Calculations on trigonal Ge2 S5 Sb2 (P-3m1) with G0W0 from r2SCAN yield a band narrowing at EF from r2SCAN to G0W0 of -11 %, a G0W0 occupied bandwidth (r2SCAN starting point) of 10.92 eV and a Z(EF) from r2SCAN-based G0W0 of 0.721.
With r2SCAN+U, we obtain for monoclinic barium zinc pyrovanadate (BaZnV2O7) (P21/c) a cell volume per atom of 14.2 Å³/atom.
Calculations on AgAsSe2 (R-3m) with r2SCAN+rVV10, from the Fermi surface yield an average plasma frequency of 0.35 eV.
Calculations on pyrite-type magnesium ditelluride(302) with DFT-r2SCAN yield a surface energy σ of 0.42 J m⁻².
With DFT-HSE06, we obtain for BaAg2GeS4 (I-42m) a cell volume per atom of 23.9 Å³/atom. In the lab, it shows a volume of 23.36 Å³/atom (diffraction).
With r2SCAN+rVV10, we obtain for orthorhombic Al1 Ca3 Zn1(010) (Cmcm) a surface energy σ of 0.53 J m⁻².
With r2SCAN, from the optical spectrum, we obtain for hexagonal P4 Pr1 Rh6 (P-6) a Drude plasma frequency of 2.25 eV.
Calculations on triclinic F6 In2 Mn1 (P-1) with Boltzmann equation in r2SCAN+U yield a coherence fraction κC/κL at 300 K (r2SCAN+U, BTE) of 25.01 % and an average frequency-normalised phonon broadening at 300 K at the r2SCAN+U level of 7.6 %.
Calculations on tetragonal ordered InSb0.5P0.5 (I-42d) with strained cells' stresses (r2SCAN+rVV10) yield a longitudinal modulus M passed to AMSET of 94 GPa.
With r2SCAN+rVV10, we obtain for orthorhombic P2 Rb2 S6 (Immm) a formation energy from the elements of -0.82 eV atom⁻¹.
Calculations on monoclinic hafnium tungstate (HfW2O8) (C2/m) with DFT-HSE06 yield a calculated VBM–CBM gap of 4.97 eV.
Calculations on tetragonal Ge1 Nd1 Pt1 (I41md) with DFT-r2SCAN (remark: 4f levels left out) yield a calculated VBM–CBM gap of 0.00 eV.
With DFT-r2SCAN, we obtain for cubic Bi1 Cd1 Pt1 (F-43m) an elastic shear modulus of 27 GPa and a modulus of elasticity of 75 GPa.
With r2SCAN0, of the electrons alone, at long wavelengths, we obtain for Sr2O(SO4) (C2/m) a refractive index anisotropy (Δn) of 0.030 and a refr. index of 1.608.
Calculations on orthorhombic O1 Tl1 Zr3 (Cmcm) with Ziman's formula (on r2SCAN's electron-phonon coupling, with PBEsol's spin-orbit correction) yield a phonon-limited TCR at 300 K (r2SCAN, including any SOC correction) of 0.367 % per K.
Calculations on α′-FeCo with r2SCAN+rVV10 yield a principal plasma energy ratio ħω_p,mid/ħω_p,max of 1, an integrated solar absorptance A_sol of an optically flat surface of 38 %, a light transmittance τv of a layer of thickness 10 nm under daylight illumination of 26 %, a localised surface plasmon Q factor (−ε1/ε2) for 633 nm light of 0.03, a R at 633 nm of 53 % and a polarised reflectance contrast ΔR at 633 nm of 0 points.
Calculations on CaGdAlO4 (Aem2) with DFT-r2SCAN yield a ρ_calc of 6.01 g/cm^3 and an atomization energy per atom of 6.48 eV atom⁻¹.
With strained cells' levels (r2SCAN, without spin-orbit coupling), we obtain for trigonal Mg2 O3 Zn1 (P-3m1) (temperature: 300, bands: hse06, carriers: electrons, doping: 19) a deformation potential Ξ of the conduction band of 7.0 eV.
With DFT-r2SCAN, we obtain for MgZnTeSe (Pca21) (temperature: 300) a κL along the highest-κ direction at 300 K (r2SCAN, BTE) of 9.98 W/mK, a κL (avg., isotopically pure, 300 K, r2SCAN-BTE) of 9.05 W/mK, a four-phonon scattering fraction for heat-carrying modes at 300 K from the Boltzmann transport equation with r2SCAN of 12.8 %, a cutoff MFP giving half of the total lattice thermal conductivity at 300 K by the BTE with the r2SCAN meta-GGA of 131.3 nm, an a-axis lattice thermal conductivity at 300 K (r2SCAN, phonon BTE) of 8.34 W/mK and a κL along b at 300 K (r2SCAN, phonon BTE) of 7.69 W/mK.
Calculations on tetragonal K1 N4 Sr1 (I41/amd) with r2SCAN+rVV10 yield a cell volume per atom of 16.1 Å³/atom.
With DFT-r2SCAN, we obtain for hexagonal Fe3 Ir1 Nb2 (P63/mmc) a net magnetization of 0.00 μ_B/atom.
Calculations on monoclinic As1 Ge3 P2 (C2/m) with DFT-HSE06 yield a calculated VBM–CBM gap of 1.14 eV.
With r2SCAN+rVV10, we obtain for orthorhombic Cs1 Pd1 Sn1 (Pnma) a calculated VBM–CBM gap of 0.00 eV.
With r2SCAN+rVV10, we obtain for orthorhombic As1 Au3 Se4 (Pmn21) a formation energy from the elements of 0.04 eV atom⁻¹.